Calculations on Pd3Ag [R-3m] with HSE06 yield an average volume per atom of 16 Å³/atom.

With PBEsol, we obtain for Nb8Ag [I4/mmm] (biaxially strained by -0.5% in the (001) plane) an average volume per atom of 17 Å³/atom.

With r2SCAN+rVV10, we obtain for CaZrN2 [R-3m] an average volume per atom of 13 Å³/atom.

Calculations on In3GaP3As [Amm2] (+3% biaxial strain in the (001) plane) with LDA yield an average volume per atom of 25 Å³/atom.

Calculations on LaMoN2 [P4/mmm] with TM yield an average volume per atom of 14 Å³/atom.

With PBEsol, we obtain for FrBe2BO3F2 [R32] (biaxially strained by +2% in the (0001) plane) an average volume per atom of 14 Å³/atom.

Calculations on TlCdInI2Br4 [C2] with TM yield an average volume per atom of 36 Å³/atom.

Calculations on K2PbHfTe4 [P2/m] with AM05 yield an average volume per atom of 35 Å³/atom.

Calculations on In4AlPAs4 [Imm2] (+2% uniaxial strain along [100]) with PET-OMAD-S (machine-learned potential) yield an average volume per atom of 27 Å³/atom.

Calculations on LaPt4Zn [Cmmm] with PBEsol yield an average volume per atom of 18 Å³/atom.

With PBEsol, we obtain for LaLuCu2O2Se2 [P4mm] (biaxially strained by -1% in the (100) plane) an average volume per atom of 16 Å³/atom.

With HISS, we obtain for BaMn2Bi2 [I4/mmm] an average volume per atom of 31 Å³/atom.

Calculations on HgSnAs2 [I-42d] with r²SCAN yield an average volume per atom of 29 Å³/atom.

With vdW-DF2, we obtain for rhombohedral LaFeO3 [R-3c] (remark: doubtful) an average volume per atom of 12 Å³/atom. Measurements on LaFeO3 (Pnma) find a volume of 12.11 Å³/atom (diffraction).

Calculations on MoRu4Co [R3] with PBEsol yield an average volume per atom of 13 Å³/atom.

With TPSS, we obtain for ordered CdSe0.5Te0.5 [Pmn21] an average volume per atom of 33 Å³/atom.

Calculations on calcium carbide-III [C2/m] with LDA yield an average volume per atom of 15 Å³/atom. In the lab, CaC2 (P-1) shows a volume of 16.32 Å³/atom (diffraction).

With r²SCAN, we obtain for Sn2PbSi [P-6m2] (-3% strain applied along the [0001] axis) an average volume per atom of 32 Å³/atom.

Calculations on BaCuGe3 [Fmm2] with PET-MAD-S 1.6 (machine-learned potential) yield an average volume per atom of 21 Å³/atom.

With MACE-MPA-0 (machine-learned potential), we obtain for Ca2CN2O [R-3m] an average volume per atom of 15 Å³/atom.

With PBEsol, we obtain for Sr3STe2 [C2/m] an average volume per atom of 33 Å³/atom.

Calculations on VS (vanadium monosulfide) [P-6m2] with PET-OMAD-S (machine-learned potential) yield an average volume per atom of 13 Å³/atom. As measured, VS (P63/mmc) has a volume of 14.21 Å³/atom (diffraction).

Calculations on Mg4Sn3GeN8 [P1] with PET-OMAD-S (machine-learned potential) yield an average volume per atom of 13 Å³/atom.

With HSE06, we obtain for MgIn2SnN4 [I-42m] an average volume per atom of 15 Å³/atom.